{"compound": "Fe6GaBi", "space_group": "P-6m2", "system": "FM ordering", "method": "r2SCAN", "total magnetic moment per atom [μB per atom]": 2.02}
{"compound": "A15 Cr3Si", "system": "-3.6% (111) biaxial strain, out-of-plane dimension fixed", "method": "PBE", "computed band gap Eg [eV]": 0.00, "expt.": "unstrained Cr3Si (A15, Pm-3n): band gap 0 eV (metallic, no gap)"}
{"compound": "MnFe2Pd3Ni6", "space_group": "Pm", "system": "-0.75% uniaxial strain along [001]", "method": "MACE-MPA-0 (machine-learned potential)", "energy relative to the unstrained structure [meV/atom]": 0.421, "longitudinal stress in uniaxial tension (+) or compression (−) [GPa]": -1.434}
{"compound": "Li2Si2O5", "space_group": "Ccc2", "system": "(001) biaxial strain, ε = +2%", "method": "PET-MAD-S 1.6 (machine-learned potential)", "volume [Å3/atom]": 11.6, "expt.": "unstrained Li2Si2O5 (Ccc2): volume 11.23 Å³/atom (293 K, diffraction)"}